Computed values

Ta2O5 (space group Cmmm) (+0.5% biaxial strain in the (100) plane) was studied in PBE, where its cell volume per atom equals 14 Å³ per atom. In experiments on unstrained Ta2O5 (Pmmm), the volume is 12.73 Å³/atom (diffraction). Gd<sub>2</sub>NiAsP (space group P6<sub>3</sub>/mmc) was studied in PBE+U, where its cell volume per atom equals 21 Å³ per atom. Within PBEsol, CdTe is found to have a cell volume per atom of 34 Å³ per atom. In experiments on it, the volume is 34.01 Å³/atom (diffraction). Within r2SCAN+D3(BJ)-ATM, ordered In<sub>0.25</sub>Ga<sub>0.75</sub>Te<sub>0.5</sub>Se<sub>0.5</sub> (space group P3m1) (under uniaxial strain of -1% in the [0001] direction) is found to have a cell volume per atom of 29 Å³ per atom. Within PBEsol, TiSnO<sub>4</sub> (space group Pnc2) is found to have a cell volume per atom of 11 Å³ per atom. Ge<sub>5</sub>C (space group P3m1) was studied in MACE-MPA-0 (machine-learned potential), where its cell volume per atom equals 19 Å³ per atom. Within LDA, ordered Mg<sub>0.75</sub>Zn<sub>0.25</sub>O (space group Pm-3m) (external pressure of 5 GPa) is found to have a cell volume per atom of 9 Å³ per atom. Within MACE-MPA-0+D3(BJ) (machine-learned potential), Rb<sub>2</sub>CdSeSO<sub>6</sub> (space group R-3m) (R-3m configuration, 0% heteroatomic pairs) is found to have a cell volume per atom of 17 Å³ per atom. YIn<sub>4</sub>N<sub>5</sub> (space group I4/m) was studied in PET-MAD-S 1.6 (machine-learned potential), where its cell volume per atom equals 13 Å³ per atom. Within rev-vdW-DF2, ScGe<sub>2</sub>SbTe<sub>5</sub> (space group P3m1) is found to have a cell volume per atom of 29 Å³ per atom. Within SevenNet-l3i5 (machine-learned potential), NiAs-type CrSb (space group P6<sub>3</sub>/mmc) (external pressure of 2.5 GPa) is found to have a cell volume per atom of 20 Å³ per atom. Measurements on CrSb (P63/mmc) at ambient pressure find a volume of 19.88 Å³/atom (diffraction). PbSiGe<sub>2</sub> (space group Pmm2) (under uniaxial strain of +4.5% in the [100] direction) was studied in PBE, where its cell volume per atom equals 28 Å³ per atom. Co<sub>6</sub>ZrSiGe<sub>5</sub> (space group P6mm) was studied in LAK, where its cell volume per atom equals 13 Å³ per atom. NbZrSi<sub>2</sub>O<sub>8</sub> (space group I-4m2) was studied in MACE-MPA-0 (machine-learned potential), where its cell volume per atom equals 11 Å³ per atom. Within PBEsol, Sr2HfNbO6 (space group I4/m) is found to have a cell volume per atom of 13 Å³ per atom. φ-AgIn2 (space group I4/mcm) (+3.6% biaxial strain in the (100) plane) was studied in PBE, where its cell volume per atom equals 24 Å³ per atom. Experimentally, unstrained AgIn2 (I4/mcm) has a volume of 22.17 Å³/atom (diffraction). Sr<sub>2</sub>HfSnO<sub>6</sub> (space group P4/m) was studied in LDA, where its cell volume per atom equals 13 Å³ per atom. Within optB88-vdW, Cd<sub>2</sub>AsI (space group R3m) is found to have a cell volume per atom of 33 Å³ per atom. In3AlP2As2 (space group Amm2) (Amm2 order with 42% unlike pairs) was studied in r2SCAN, where its cell volume per atom equals 26 Å³ per atom. FePS<sub>3</sub> (space group C2/m) (biaxially strained by +2.4% in the (001) plane) was studied in optB88-vdW (remark: not the ground state), where its cell volume per atom equals 20 Å³ per atom. Experimentally, unstrained FePS3 (C2/m) has a volume of 19.73 Å³/atom (diffraction). RbNiMn<sub>3</sub>O<sub>8</sub> (space group C2/m) was studied in PBE+U, where its cell volume per atom equals 16 Å³ per atom. Within LDA, CoPdSi<sub>2</sub> (space group P2<sub>1</sub>) (under uniaxial strain of -1.2% in the [100] direction) is found to have a cell volume per atom of 12 Å³ per atom. Within MACE-MPA-0+D3(BJ) (machine-learned potential), ordered MgSn<sub>0.5</sub>Si<sub>0.5</sub>O<sub>3</sub> (space group R3) is found to have a cell volume per atom of 10 Å³ per atom. Ba<sub>3</sub>ZnP<sub>2</sub>S (space group P4/mmm) was studied in MACE-MPA-0 (machine-learned potential), where its cell volume per atom equals 34 Å³ per atom.